{"formula": "CdCuSe2", "sg": "R3m, No. 160", "xc": "DFT-PBE", "volume [Å³ per atom]": 25.7}
{"formula": "In5AlAs6", "sg": "Pmm2, No. 25", "xc": "DFT-r2SCAN", "volume [Å³ per atom]": 27.4}
{"formula": "Cs3KCl4", "sg": "Im-3m, No. 229", "xc": "DFT-r2SCAN", "volume [Å³ per atom]": 33.8}
{"formula": "InGa2Al3AsP5", "sg": "Cm, No. 8", "xc": "PET-OMat-S (machine-learned potential)", "volume [Å³ per atom]": 22.2}
{"formula": "In2Ga2As3N", "sg": "Fmm2, No. 42", "xc": "DFT-PBE", "volume [Å³ per atom]": 23.2}
{"formula": "ZrHfSiO6", "sg": "P2, No. 3", "xc": "DFT-PBEsol", "volume [Å³ per atom]": 20.6}
{"formula": "WMoS4", "sg": "Pmma, No. 51", "xc": "PET-OMAD-S+D3(BJ) (machine-learned potential)", "volume [Å³ per atom]": 16.4}
{"formula": "baddeleyite-type NbNO", "xc": "SevenNet-0+D3(BJ) (machine-learned potential)", "volume [Å³ per atom]": 10.9, "lab value": "volume 10.65 Å³/atom (diffraction)"}